Simulation summary

ScSi2 (Cmcm); DFT-LDA; V/N: 15.8 A^3/atom [observed: ScSi2 (P6/mmm): volume 14.97 Å³/atom (diffraction)]
titanium monosulphide (#194); BEEF-vdW; V/N: 14.9 A^3/atom [observed: volume 15.18 Å³/atom (diffraction)]
WHfSe4 (#164); r2SCAN+rVV10; crystallographic density D_x: 8.258 g/cc; average nearest-neighbor distance: 2.603 Å; lattice constant a: 3.571 Å; c-axis lattice parameter: 24.69 Å; mean bond length between the W site and its 6 nearest neighbours: 2.575 Å
Sn2Mn3 (#62), (001) biaxial strain, ε = -2.25%; PET-OMat-S (machine-learned potential); V/N: 16.6 A^3/atom
PtSnNbS6 (#156); rev-vdW-DF2; heat of formation: -0.69 eV/atom
vanadium metal (#229), (111) biaxial strain, ε = +1%; MEAM (force field); V/N: 14.0 A^3/atom [observed: unstrained V (Im-3m): volume 13.85 Å³/atom (diffraction)]
In5CdLa (#123); BEEF-vdW; V/N: 28.9 A^3/atom
Mo2CuZnO8 (#2), 16 GPa; r²SCAN; largest O–ligand distance in the first coordination shell: 2.141 Å; (V − V_0)/V_0: -13.20 %
V4C2AsSe (#187); RPA@PBEsol (remark: doubtful: it includes the strain energy of another functional's geometry); heat of formation: -0.61 eV/atom
Ag3SeH (#221); GGA-PBEsol; V/N: 14.9 A^3/atom
Ba4Si3O10 (#139); SevenNet-0 (machine-learned potential); frequency of the lowest Γ-point optical mode (negative values denote imaginary frequencies): -354.5 1/cm
Cu6Pt5Ni3Co2 (#1), 59% unlike-species pairs, P1 ordering; r²SCAN; density of states within about 0.4 eV of the Fermi energy: 0.679 states/eV per atom; spin polarization P close to the Fermi level: -46.29 %; largest atomic spin magnetic moment: 2.104 μB
Ni2Pt3Co2 (#107), +2.4% strain along the [110] axis, no transverse cell relaxation; HSE (remark: doubtful: the cell isn't fully relaxed); density of states within about 0.2 eV of the Fermi energy: 0.380 states/eV per atom; spin polarization P close to the Fermi level: -35.05 %; largest atomic spin magnetic moment: 2.482 μB; energy difference ΔE with respect to the unstrained lattice: -2.845 meV per atom; stress along the uniaxial loading direction (positive for tension): 4.159 GPa
dialuminum tritelluride (#109), +1.2% strain applied along the [110] axis; revPBE0; calculated energy band gap: 3.14 eV [observed: unstrained Al2Te3 (phase not stated): band gap 2.4 eV]
wurtzite indium monophosphide, shear strain of +0.75% between the [0001] and [1-100] directions; HSE; calculated energy band gap: 1.47 eV [observed: InP (P63mc): band gap 1.42 eV (nanostructure, 300 K, photoluminescence)]
Ni3Ir2CoSi6 (#99); MACE-MPA-0 (machine-learned potential); elastic constant C11: 173.0 GPa; elastic constant C12: 192.7 GPa; elastic constant C13: 122.4 GPa; elastic constant C33: 313.8 GPa; elastic constant C44: 91.65 GPa
C10H6S2 (#2), 4 GPa; r2SCAN+D3(BJ); largest H–ligand distance in the first coordination shell: 1.079 Å; (V − V_0)/V_0: -15.90 %
orthorhombic iron tetraboride; OFR2; density of states within about 0.2 eV of the Fermi energy: 0.373 states/eV per atom
ordered Ga0.8Al0.2Sb (#8); GGA-PBEsol (remark: doubtful: it relaxed to a cell whose proportions differ from the given one's by over 8%); B_0: 52 GPa
MgMnNb6 (#200), keeping the Nb6MnAl lattice; HSE; elastic constant C11: 345.8 GPa; elastic constant C12: 115.9 GPa; elastic constant C44: -20.02 GPa
AgHfGe2 (#129); AM05; heat of formation: -0.36 eV/atom
BiNb2TaO10 (#8), 8 GPa; GGA-PBEsol; V/N: 12.5 A^3/atom
PbCo5 (#65), ferromagnetic; mBEEF; magnetic moment: 1.36 Bohr magnetons per atom
Pt5Cr (#123), (001) biaxial strain, ε = +0.5%; DFT-LDA; density of states within about 0.2 eV of the Fermi energy: 1.296 states/eV per atom; largest atomic spin magnetic moment: 0.000 μB